C16H22Br6F2N2Sn (P-1): calculated and measured properties

### Band gap
| source | value | notes |
|---|---|---|
| expt. | 2.58 eV | optical gap |
| r2SCAN+rVV10 | 2.48 eV | calculated |
| DD-PBE0 | 3.99 eV | calculated |
| optB86b-vdW | 1.78 eV | calculated |
| DD-RSH-CAM | 4.11 eV | calculated |
| rev-vdW-DF2 | 1.71 eV | calculated |
| BEEF-vdW | 1.92 eV | calculated |
| HSE06+D3(BJ) | 3.32 eV | calculated |
| rVV10 | 1.74 eV | calculated |
| r2SCAN+D3(BJ) | 2.51 eV | calculated |
| DFT (LDA) | 1.68 eV | calculated |
| vdW-DF2 | 1.43 eV | calculated |
| HSE06+D3 | 3.35 eV | calculated |

### Volume
| source | value | notes |
|---|---|---|
| expt. | 12.91 Å³/atom | 296 K, diffraction |
| r2SCAN+rVV10 | 12.15 Å³/atom | calculated |
| SevenNet-l3i5+D3(BJ) (machine-learned potential) | 11.98 Å³/atom | calculated |
| vdW-DF2 | 13.02 Å³/atom | calculated |
| rVV10 | 12.28 Å³/atom | calculated |
| r2SCAN+D3(BJ) | 12.27 Å³/atom | calculated |
| DFT (LDA) | 11.26 Å³/atom | calculated |
| HSE06+D3(BJ) | 12.27 Å³/atom | calculated |
| rev-vdW-DF2 | 12.57 Å³/atom | calculated |
| PET-MAD-S 1.6+D3(BJ) (machine-learned potential) | 12.38 Å³/atom | calculated |
| HSE06+D3 | 12.61 Å³/atom | calculated |
| BEEF-vdW | 13.72 Å³/atom | calculated |